LiMn2ScSe4 (P21/c) / r²SCAN+rVV10 / max. AM spin splitting 0.36 eV / mean altermagnetic band splitting 0.056 eV / energy gain of the most stable altermagnetic configuration over the lowest non-altermagnetic one 4.3 meV per magnetic atom
NaMn3O6 (C2/m) / r²SCAN+U / mean atomic volume 12 Å³ per atom
UFeSi (Pnma, #62) / r²SCAN (remark: the magnetic order is undecided) / maximum local magnetic moment 2.05 μ_B / μ_0M_s 0.12 T / absolute DOS spin polarization at EF 12 %
WNiB (Cmcm, #63) / r²SCAN / density 13.49 g/cc / atomisation energy per atom 6.55 eV per atom / density of states at the Fermi energy 0.49 per eV per atom
Be₂(PO₄)F (P1, #1) / r²SCAN / net spin moment 0.0 μB per atom
ZnTlP (P2₁3, #198) / r²SCAN / calculated E_gap 1.1 eV
CrF2 (Pna21) / r²SCAN+U+rVV10 / maximum local magnetic moment 3.11 μ_B / μ_0M_s 1.24 T / energy gain of the FM state over the most stable alternative spin configuration 2 meV per magnetic atom; vs measured: CrF2 (P21/c): ordered moment = 3.96 μB (for Cr, 4.2 K)
Mo₂FeB₂ (Immm, #71) / r²SCAN / maximum local magnetic moment 1.82 μ_B / μ_0M_s 0.00 T / absolute DOS spin polarization at EF 0.0 % / energy gain of the FM state over the most stable alternative spin configuration -10 meV per magnetic atom
chalcopyrite AgFeSe2 (I-42d) / TASK / calculated Eg,dir^TASK − Eg,fund^TASK 0.31 eV
NaAg₂TaTe₄ (P4̄2m, #111) / G0W0 with the Bethe-Salpeter equation (from r²SCAN) / lowest direct exciton energy (G0W0+BSE) 1.95 eV / calculated Eb of the optical-gap exciton 0.43 eV
BaMnF₄ (Cmc2₁, #36) / GGA-PBE / mean atomic volume 17 Å³ per atom; vs measured: volume = 15.93 Å³/atom (255 K, diffraction)
K₂Fe₃As₄ (Ibam, #72) / r²SCAN / maximum local magnetic moment 2.74 μ_B / μ_0M_s 0.00 T / energy gain of the FM state over the most stable alternative spin configuration -245 meV per magnetic atom